DFT results

- hexagonal ZrPd2In (space group No. 194): r²SCAN+rVV10 atomic volume 18.4 Å³ per atom
- AgAlTe2 (space group R-3m): PBEsol atomic volume 23.8 Å³ per atom [observed: AgAlTe2 (I-42d): volume = 29.31 Å³/atom (diffraction)]